According to GGA-PBE, Ta6AlSb (Pm-3) has a calculated band gap of 0.00 eV.
According to GGA-PBE, zinc-blende gallium phosphide (No. 216) has a calculated band gap of 1.58 eV. Experimentally, GaP (F-43m) has a band gap of 2.26 eV (cubic, 300 K).
According to HSE06@PBE, monoclinic Sr₂WO₅ (No. 12) has a calculated band gap of 4.48 eV. In the lab, Sr2WO5 (Pna21) shows a band gap of 4.0 eV (powder, UV-vis diffuse reflectance).
At the B3LYP level, wurtzite cadmium oxide (No. 186) shows a calculated band gap of 1.24 eV. Experimentally, CdO (Fm-3m) has a band gap of 0.8 eV.
According to LDA, Li2NbVF6 (R3) (+3.38% shear strain between [0001] and [11-20]) (remark: doubtful) has a calculated band gap of 0.36 eV.
At the GGA-PBEsol level, monoclinic H₂CdGeO₄ (No. 6) (biaxially strained by +1% in the (001) plane) shows a calculated band gap of 1.26 eV.
At the r²SCAN level, orthorhombic PtCu₂Al₃ (No. 42) (pressure: 1.5 GPa) shows a calculated band gap of 0.00 eV.
At the r2SCAN+rVV10 level, monoclinic Sn₂C₃Si₃ (No. 6) shows a calculated band gap of 0.00 eV.
At the GGA-PBEsol level, β-zinc metaphosphate (uniaxial strain ∥ [010]: +0.5%) shows a calculated band gap of 4.83 eV.
According to r2SCAN+rVV10, orthorhombic Ge₂SbS₂I₃ (No. 63) has a calculated band gap of 0.96 eV.
At the GGA-PBEsol level, rhombohedral ordered Si₀.₇₅Ge₀.₂₅O₂ (No. 148) ((0001)-plane biaxial strain: +3%, cell clamped out of plane) shows a calculated band gap of 1.88 eV.
According to LDA, rhombohedral ordered LaAg₂In₀.₅Ga₀.₅ (No. 166) has a calculated band gap of 0.00 eV.